DFT results

crystal  space group  system  method  remark  top zone-centre optical mode [cm^-1]  experiment
Pd3YP  No. 107  -  PBEsol  without LO-TO splitting  416  -
Sn3Ti2C5  No. 156  -  PBEsol  without LO-TO splitting  712  -
SnGe2Se6  No. 15  -  r²SCAN  without LO-TO splitting  303  -
PbZnAg2Te4  No. 121  2 GPa  PBEsol  without LO-TO splitting  198  -
Ta2BiInO8  No. 2  ε_biax = +1.6% in the (001) plane  MACE-MPA-0 (machine-learned potential)  without LO-TO splitting  836  -
zinc oxide (ZnO)  No. 216  strained +3.38% in shear between [001] and [110]  PBEsol  without LO-TO splitting  387  unstrained ZnO (P63mc): highest zone-centre phonon = 551.7 cm⁻¹ (single crystal, 10 K, inelastic neutron scattering)
Cd3Nb  No. 221  -  optPBE-vdW  without LO-TO splitting  175  -
SnHfO4  No. 15  ε_biax = -0.75% in the (100) plane  PBEsol  without LO-TO splitting  729  -
Fe2Co  Fd-3m  on the lattice of Fe2Pd  EAM (force field)  without LO-TO splitting  457  -
indium monoselenide (InSe)  No. 166  -  HSE06+D3  without LO-TO splitting  230  InSe (γ (3R), R3m): highest zone-centre phonon = 225 cm⁻¹ (single crystal, A1 nonpolar mode, Raman scattering)
Ti2Rh  I4/mmm  -3% uniaxial strain along [001]  PBEsol  without LO-TO splitting  351  -
cobalt monoboride (CoB)  No. 62  -  MACE-MPA-0 (machine-learned potential)  without LO-TO splitting  658  -